Calculated properties

rock salt ScN (Fm-3m, No. 225) was studied in RPBE, where its cell volume per atom equals 12 Å^3/atom. When it is measured, the volume is 11.39 Å³/atom (diffraction).
Within PBE, S2 W1 Zr1 (Pmm2, No. 25) (under uniaxial strain of -3% in the [010] direction) is found to have a near-Fermi-level density of states (DOS, window half-width ≈ 0.2 eV) of 0.514 states/eV per atom, an average electron speed at the Fermi level of 4.685 10⁵ m/s and a uniaxial stress (tension positive) of -7.363 GPa.
Within PBEsol, Al1 Ga1 In1 P3 (P3m1, No. 156) (under biaxial strain of -1% in the (10-10) plane) is found to have a cell volume per atom of 22 Å^3/atom.
Within SevenNet-l3i5 (machine-learned potential), CoNi2Cu2 (R3m) (+0.5% biaxial strain in the (0001) plane) is found to have a cell volume per atom of 11 Å^3/atom.
WP2 (C2/m) (at 6 GPa) was studied in r²SCAN, where its unit cell dimension a equals 8.408 Å, its unit-cell edge length b equals 3.150 Å, its lattice constant c equals 7.422 Å, its crystal density equals 9.521 g/cm3, its nearest-neighbor distance averaged over all atoms equals 2.363 Å and its shortest P–neighbor distance in the first coordination shell equals 2.160 Å. Experimentally, WP2 (alpha, monoclinic OsGe2-type, C2/m) has a = 8.49, b = 3.162, c = 7.456 Å (single crystal, single-crystal X-ray diffraction, on the paper's own axes). Experimentally, WP2 (α, C2/m) at ambient pressure has a density of 9.3 g/cm³.
O3 Sr1 Ti1 (P4mm, No. 99) was studied in HSEsol, where its calculated smallest direct gap equals 3.745 eV. Experimentally, O3 Sr1 Ti1 (cubic perovskite, Pm-3m) has a smallest direct gap of 3.75 eV (Γ-Γ).
Within MACE-MPA-0 (machine-learned potential), Hg2 Nb2 O7 (Fd-3m, No. 227) is found to have a frequency of the lowest Γ-point optical mode (negative values denote imaginary frequencies) of -133.4 cm-1.
Ta8Nb2Ge5 (C2/m) was studied in SevenNet-0 (machine-learned potential) (remark: without LO-TO splitting), where its maximum zone-center phonon frequency (no LO-TO splitting) equals 256 cm-1.
C (Fd-3m) (-1.5% biaxial strain in the (001) plane) was studied in CHGNet 0.3.0+D3(BJ) (machine-learned potential), where its cell volume per atom equals 6 Å^3/atom. Experimentally, unstrained C (Fd-3m) has a volume of 5.67 Å³/atom (283 K, diffraction).
Within PET-OMAD-S (machine-learned potential), InGa2PAs2 (P3m1) is found to have a C44 of 27.37 GPa, a Hill-averaged Poisson ratio of 0.285, a H_V (empirical estimate) of 4.738 GPa, a v_L (polycrystal) of 4.526 km/s, a transverse wave speed c_T in a polycrystalline solid of 2.480 km/s and a Debye temperature Θ_D from the average sound velocity of 287.0 K.
Mo2 Nb1 Se8 W1 (Pmm2, No. 25) (+1.6% biaxial strain in (010), no Poisson relaxation) was studied in GFN1-xTB (tight binding), where its near-Fermi-level density of states (DOS, window half-width ≈ 0.4 eV) equals 0.312 states/eV per atom, its strain energy equals 4.788 meV per atom and its average in-plane stress (tensile positive) equals 2.399 GPa.
K1 La1 O6 Ti2 (Pmm2, No. 25) (+3.6% [001]/[010] shear strain) was studied in PBE, where its electron effective mass m* equals 0.59 m₀.